Computed values

[RPBE] Zn₂AgAuLi₂ (space group P6̄m2): calculated band gap = 0.00 eV
[PBE] Ta₃LiO₈ (space group Pmmn) (remark: doubtful: it includes the strain energy of another functional's geometry): formation energy = -2.83 eV per atom
[r²SCAN] WC-type molybdenum phosphide: volume = 14.5 Å³ per atom; vs lab value: volume 14.35 Å³/atom (diffraction)
[PBEsol] NiRhRu₂ (space group P2/m), at 5 GPa: density of states within about 0.2 eV of the Fermi level = 1.283 states/eV per atom, mean Fermi velocity = 3.654 10⁵ m/s
[PET-MAD-S 1.6 (machine-learned potential)] CsGeI₂Br (space group Pmmm), +2% uniaxial strain along [100]: volume = 39.8 Å³ per atom
[GLLB-SC] SiGe3O8 (space group Immm), -1% biaxial strain in the (001) plane: electron effective mass = 0.32 electron masses
[LDA (VWN)] GaP (gallium(III) phosphide) (space group I4mm), at 1.5 GPa: density of states at the Fermi level = 0.406 states/eV per atom, mean Fermi velocity = 7.931 10⁵ m/s
[PET-OMAD-S (machine-learned potential)] GaScY₆N₈ (space group P2/m), -2.4% biaxial strain in the (001) plane: volume = 12.9 Å³ per atom
[LDA] Ge3Si3N8 (space group Imm2), +3% biaxial strain in the (001) plane, other dimensions held: electron effective mass = 0.38 electron masses
[PBEsol] NiCoGeSi (space group P4mm), on the lattice of PtNiGeSi: density of states within about 0.2 eV of the Fermi level = 0.594 states/eV per atom, mean Fermi velocity = 2.823 10⁵ m/s, largest spin moment on one atom = 0.278 μB
[PBE] TiFeO3 (space group R3c), -0.5% biaxial strain in the (0001) plane: volume = 10.4 Å³ per atom; vs lab value: unstrained TiFeO3 (R-3): volume 10.53 Å³/atom (diffraction)
[PBE] Si (space group Pm-3m): bulk modulus = 102 GPa; vs lab value: Si (Fd-3m): bulk modulus 99.2 GPa
[rev-vdW-DF2] WMoTe4 (space group P-6m2): bulk modulus = 40 GPa
[CHGNet 0.3.0 (machine-learned potential)] SrTiO₃ (STO) (space group Imma), -1.5% uniaxial strain along [100], other dimensions held: energy relative to the unstrained cell = 2.332 meV/atom, uniaxial stress, positive in tension = -4.132 GPa
[PBE] Ga₂SeS, 2D form, -0.5% biaxial strain in its plane (remark: doubtful): electron affinity = 4.02 eV
[AM05] L12 Ni3Ge (space group Pm-3m), at 8 GPa: mean Fermi velocity = 1.653 10⁵ m/s